* In2PCl (P-6m2): rev-vdW-DF2 mean atomic volume 33.8 A^3/atom
* RhCuAl4 (Cmmm): DFT-PBE mean atomic volume 16.8 A^3/atom
* trigonal ordered MgS0.5Se0.5 (No. 156): revPBE+D3(BJ) mean atomic volume 23.6 A^3/atom
* rocksalt TiN (No. 225), +1% isotropic strain within the (110) plane: DFT-r2SCAN mean atomic volume 9.7 A^3/atom [measured: unstrained TiN (Fm-3m): volume 9.49 Å³/atom (diffraction)]
* tetragonal PdAuAg6 (No. 123): SevenNet-0 (machine-learned potential) mean atomic volume 17.7 A^3/atom
* NbVW2 (P2/m), -1.2% uniaxial strain along [010]: SevenNet-l3i5 (machine-learned potential) mean atomic volume 15.9 A^3/atom
* monoclinic ZrGeSiO6 (No. 3): DFT-PBEsol mean atomic volume 18.3 A^3/atom
* monoclinic Ta7WC6Si2 (No. 8): DFT-PBE mean atomic volume 12.8 A^3/atom
* trigonal ordered Ga0.5Al0.5N (No. 156), P3m1-ordered, unlike-pair fraction 17%: PET-OMAD-S+D3(BJ) (machine-learned potential) mean atomic volume 10.7 A^3/atom
* orthorhombic Pd3Sn (No. 59): PET-OMat-S (machine-learned potential) mean atomic volume 16.4 A^3/atom [measured: Pd3Sn (Pm-3m): volume 15.61 Å³/atom (diffraction)]
* trigonal WMoSe3S (No. 156): PBE+D3(BJ) mean atomic volume 19.1 A^3/atom
* Al4P3Sb (Cm): DFT-r2SCAN mean atomic volume 22.5 A^3/atom
* orthorhombic CoNi3Si8 (No. 65), uniaxial strain ε = +1% along [001]: CHGNet 0.3.0 (machine-learned potential) mean atomic volume 13.1 A^3/atom
* Sn2CGe (R3m): PET-OMAD-S (machine-learned potential) mean atomic volume 21.6 A^3/atom
* hexagonal ZnGeN2 (No. 187): PBE+D3(BJ) mean atomic volume 12.9 A^3/atom [measured: ZnGeN2 (Pna21): volume 11.40 Å³/atom (diffraction)]
* HfZr2N3 (I4/mmm), -1% biaxial strain in the (100) plane: DFT-PBEsol mean atomic volume 11.5 A^3/atom